DFT results

Compound; Space group; Case; Theory; Remark; Result; observed
SiSe2; P-3m1, trigonal; -; vdW-DF-cx; without LO-TO splitting; highest zone-center phonon 461 cm-1; SiSe2 (bulk chain structure of edge-sharing tetrahedra, Ibam): highest zone-centre phonon 515 cm⁻¹ (Raman)
Cd5HgSTe5; P3m1, trigonal; -; Stillinger-Weber (force field); -; lowest optical phonon at the zone centre (negative if imaginary) 24.98 cm⁻¹; -
BaYB2O6; R-3, rhombohedral; -; PBEsol+SOC; -; theoretical band gap 0.00 eV; -
LaPt4Al3; R-3m; -; DFT-HSE06; -; "elastic constant C33 185.5 GPa; elastic constant C44 60.92 GPa; Poisson's ratio (Hill average) 0.305; longitudinal speed of sound in a polycrystal 4.365 km/s; transverse speed of sound in a polycrystal 2.313 km/s; elastic Debye temperature 295.6 K"; -
L12 CrNi3; -; uniaxially strained by -2% along [001]; AM05+SOC; -; magnetic moment 0.54 μB/atom; -
Li2Ba2PAs; P-6m2, hexagonal; -; B1WC; -; theoretical smallest direct gap 1.685 eV; -
YCu2GeAs; I4mm, tetragonal; -; DFT-r2SCAN; -; formation energy -0.56 eV/atom; -
ordered ZnS0.5Se0.5; P63mc, hexagonal; -; DFT (LDA); doubtful: it includes the strain energy of another functional's geometry; formation energy -0.75 eV/atom; -
ordered Ni2Ge0.5Si0.5; P4/mmm, tetragonal; -; DFT (LDA); doubtful; density of states within about 0.2 eV of the Fermi level 0.400 states/eV per atom; -
W3Ge; Pm-3n, cubic; -; DFT-PBEsol; -; formation energy 0.11 eV/atom; -
Cu2TeBr6; R-3; -; rev-vdW-DF2; without LO-TO splitting; highest zone-center phonon 208 cm-1; -
C49 TiSi2; -; under biaxial strain of +1% in the (100) plane; DFT-r2SCAN; -; "lattice constant a 3.508 Å; lattice constant b 13.65 Å; lattice constant c 3.600 Å; density 4.009 g/cm³; mean distance to the nearest neighbour 2.497 Å; shortest distance from Ti to its first shell of neighbours 2.591 Å"; "TiSi2 (Cmcm): a = 3.55, b = 13.49, c = 3.55 Å (film, X-ray diffraction, on the paper's own axes); unstrained TiSi2 (C49, Cmcm): density 3.9 g/cm³"